* La3BiO4Cl4 in I4mm: MACE-MPA-0 (machine-learned potential) bulk modulus 59 GPa
* Mn (manganese) in Im-3m, No. 229: GGA-PBE (remark: not the ground state) bulk modulus 250 GPa [measured: Mn (I-43m): bulk modulus = 131 GPa (powder, X-ray diffraction in a diamond anvil cell to 42 GPa)]
* Ni3Co3Mg2C2 in P-4m2, No. 115: PET-OMat-S (machine-learned potential) bulk modulus 182 GPa
* Ta2ZrNbSi8 in Amm2, No. 38: MACE-MPA-0 (machine-learned potential) bulk modulus 172 GPa
* InAlAsBi in Pmm2: GGA-PBEsol bulk modulus 49 GPa
* ordered Nb0.5Ta0.5B in P4/mmm, No. 123, constrained to the NbTaC2 lattice: GGA-PBE bulk modulus 338 GPa
* SbBiSe2Te in R3m, No. 160: LDA bulk modulus 49 GPa [measured: SbBiSe2Te (alloy, R-3m): bulk modulus = 46.5 GPa (high-pressure X-ray diffraction)]
* Pt5NiGe2Si in Pm: MACE-MPA-0 (machine-learned potential) bulk modulus 176 GPa
* Mg2Pb in Fm-3m, on the lattice of Mg2Sn: GGA-PBE bulk modulus 43 GPa [measured: unstrained Mg2Pb (Fm-3m): bulk modulus = 38.6 GPa]
* ordered Sn0.25Si0.75O2 in C2, No. 5: rigid-ion Morse (force field) bulk modulus 10 GPa
* ordered Si0.5Ge0.5 in Imm2, No. 44, constrained to the SiSn lattice: GGA-PBE bulk modulus 16 GPa
* NiCu7 in Fm-3m, No. 225: GFN1-xTB (tight binding) bulk modulus 75 GPa
* white tin (tin): r²SCAN bulk modulus 55 GPa [measured: bulk modulus = 53 GPa]
* Al2GaN2As in P3m1, No. 156: GGA-PBEsol bulk modulus 123 GPa
* AuCu3-type Pd3Lu: GGA-PBE bulk modulus 135 GPa
* ordered CuIn0.5Al0.5Se2 in P-3m1, No. 164: SevenNet-l3i5 (machine-learned potential) bulk modulus 52 GPa
* ordered Sc0.75Ga0.25N in P4/mmm, No. 123, constrained to the Sc3InN4 lattice: GGA-PBE bulk modulus 145 GPa
* 21R-silicon carbide in R3m, No. 160: GGA-PBE bulk modulus 213 GPa [measured: SiC (phase not stated): bulk modulus = 227 GPa]
* face-centered cubic gold: r²SCAN bulk modulus 155 GPa [measured: bulk modulus = 173.2 GPa (fcc, 293 K)]
* ordered ZnS0.8Se0.2 in R3m, No. 160: Stillinger-Weber (force field) bulk modulus 83 GPa
* Ge3C in P-4m2, No. 115: GGA-PBEsol bulk modulus 102 GPa
* ordered Sn0.2Si0.8C in P3m1, No. 156: MACE-MPA-0 (machine-learned potential) bulk modulus 192 GPa
* FeBi2ScO6 in R3, No. 146: SevenNet-l3i5 (machine-learned potential) bulk modulus 104 GPa
* PbSiGe2 in P-4m2, No. 115: LDA bulk modulus 62 GPa